Calculations on triclinic Mn2Si4O11 (space group P-1, no. 2) with r2SCAN+U+rVV10 yield a max. atomic moment of 2.97 μ_B, a μ_0M_s of 0.00 T and an energy gain of the FM state over the most stable alternative spin configuration of -88 meV per magnetic atom. Calculations on MgZn4Fe2O8 (space group R3m) with r2SCAN+U yield an atomic volume of 11.6 Å³ per atom. With r2SCAN+U, we obtain for cubic MoF3 (space group Pm-3m, no. 221) an E_form of -2.77 eV/atom. Calculations on orthorhombic BaTa3GaN (space group Cmcm, no. 63) with r2SCAN meta-GGA yield a theoretical density of 9.93 g/cm3, a decomposition energy ΔEd (compound minus competing phases) of 99 meV per atom, a cohesive energy of 6.17 eV/atom and a density of states at the Fermi energy of 0.53 per eV per atom. Calculations on triclinic AsTeF (space group P-1, no. 2) with r2SCAN+rVV10 yield an E_form of -1.01 eV/atom. With r2SCAN meta-GGA, we obtain for Cu7O3 (space group R-3) an E_form of -0.41 eV/atom. With r2SCAN+U, we obtain for triclinic GaVO3 (space group P-1, no. 2) an atomic volume of 10.9 Å³ per atom. Calculations on cubic Ca2Si (space group Fm-3m, no. 225) with r2SCAN+rVV10 yield a modulus of elasticity in shear of 28 GPa and an E-modulus of 67 GPa. With HSE06 hybrid DFT, we obtain for tetragonal Mn2SiTe4 (space group I-4, no. 82) a calculated VBM–CBM gap of 1.52 eV. Calculations on triclinic Zn3(PO4)2 (space group P-1, no. 2) with r2SCAN meta-GGA yield a theoretical density of 4.44 g/cm3. Experiment gives Zn3(PO4)2 (monoclinic) a density of 4 g/cm³ (288 K). With r2SCAN+rVV10, we obtain for monoclinic In2Sn2S5 (space group C2/m, no. 12) an atomic volume of 23.9 Å³ per atom. Calculations on BaAg (space group Pm-3m) with r2SCAN meta-GGA yield an E_form of -0.23 eV/atom. Calculations on LiMgTi4V2N8 (space group C222) (double counting: following, bands: pbesol, kelvin: 600) with PBEsol+DMFT at 600 K yield a magnetic-ion share of the DMFT DOS at the gap edge where that share is smaller (0 if gapless or if a wide band sets the gap) of 0.00 %. With r2SCAN meta-GGA, we obtain for tetragonal BaPdSc2O6 (space group I4/mmm, no. 139) a calculated VBM–CBM gap of 1.88 eV. With r2SCAN+U+rVV10, we obtain for triclinic Mn3Si4O12 (space group P-1, no. 2) a modulus of elasticity in shear of 37.7 GPa and an E-modulus of 97.2 GPa. With r2SCAN meta-GGA, we obtain for hexagonal AgCuAl2O4 (space group P-6m2, no. 187) an atomic volume of 10.5 Å³ per atom. With r2SCAN+U+rVV10, we obtain for rhombohedral PbTiO3 (space group R-3, no. 148) an atomic volume of 15.3 Å³ per atom. Measurements on PbTiO3 (P4mm) find a volume of 12.62 Å³/atom (298 K, diffraction). With r2SCAN meta-GGA, we obtain for trigonal Ni2CuC2 (space group P-3m1, no. 164) an E_form of 0.06 eV/atom. Calculations on monoclinic FeF3 (space group C2, no. 5) with r2SCAN+U yield an E_form of -2.57 eV/atom. When FeF3 (R-3c) is measured, the formation enthalpy is -1042 kJ/mol (298 K). Calculations on orthorhombic W4MnB4 (space group Immm, no. 71) with r2SCAN meta-GGA yield an atomic volume of 10.6 Å³ per atom. Calculations on hyperkagome Na4Ir3O8 with r2SCAN meta-GGA yield a bulk modulus K of 83 GPa. Calculations on cubic Li3In3Sn5 (space group P-43m, no. 215) with r2SCAN+rVV10 yield an atomic volume of 26.9 Å³ per atom. With r2SCAN+rVV10, we obtain for tetragonal Bi3O2SeSCl (space group P4/nmm, no. 129) a modulus of elasticity in shear of 27 GPa and an E-modulus of 72 GPa. Calculations on monoclinic Mo4RhB4 (space group C2/m, no. 12) with r2SCAN meta-GGA yield a theoretical density of 9.10 g/cm3, a decomposition energy ΔEd (compound minus competing phases) of 21 meV per atom, a cohesive energy of 6.33 eV/atom and a density of states at the Fermi energy of 0.46 per eV per atom.